According to DFT-r2SCAN, I2MnO6 (P21, No. 4) (remark: not the ground state) has an a of 5.622 angstrom, a b-axis lattice constant of 5.036 angstrom, a unit cell dimension c of 9.681 angstrom and a conventional unit cell angle β of 90.28 degrees. Experiment gives I2MnO6 (P21) a = 11.268, b = 5.05, c = 11.261 Å (powder X-ray diffraction, on the paper's own axes).